1. cubic Fe3N4 (space group Fd-3m), at the lattice parameters of Fe3O4: PBE (remark: doubtful) N(E) within ~0.4 eV of EF 0.638 states/eV per atom, near-EF spin polarization -18.23 %
2. monoclinic Ni8GeSi3 (space group Pm), -1.2% axial strain in the [001] direction: PBE maximum first-shell bond length around nickel 2.867 Å, average strain perpendicular to the loading direction 0.514 %
3. Sc3InN4 (space group Pm-3m), on the lattice of Sc3TiN4: r²SCAN (remark: without LO-TO splitting) highest Γ-point phonon frequency 610 cm-1
4. cubic ZnO (zinc monoxide) (space group F-43m), (111) plane strained biaxially by -2%: PBEsol+D3(BJ) (remark: without LO-TO splitting) highest Γ-point phonon frequency 438 cm-1; vs lab value: unstrained ZnO (P63mc): highest zone-centre phonon 551.7 cm⁻¹ (single crystal, 10 K, inelastic neutron scattering)
5. monoclinic ZnMg5S5Se (space group P2): PBEsol (remark: doubtful) electron effective mass m* 0.23 m₀
6. monoclinic Sn3Ge4Si3 (space group Cm), (001) plane strained biaxially by -1%: r²SCAN mean atomic volume 24.7 A^3/atom
7. GaAl2P3 (space group I-4m2): r2SCAN+D3(BJ) computed bandgap 1.90 eV
8. trigonal NbTaC (space group P3m1), ordered, space group P3m1, 17% unlike pairs: PBE (remark: doubtful: it includes the strain energy of another functional's geometry) heat of formation -0.61 eV per atom
9. rhombohedral Ge3Si3N8 (space group R-3m): PBE mean atomic volume 9.4 A^3/atom
10. Sr2TiPbO6 (space group I4/m): SevenNet-0+D3(BJ) (machine-learned potential) mean atomic volume 13.3 A^3/atom
11. orthorhombic Co2Fe2DyB (space group Cmm2): PBE a-axis lattice constant 5.033 Å, cell length b 8.793 Å, length of lattice vector c 6.849 Å
12. tetragonal NaLaTi2O6 (sodium lanthanum titanate) (space group P4/mmm): SevenNet-l3i5 (machine-learned potential) (remark: without LO-TO splitting) highest Γ-point phonon frequency 752 cm-1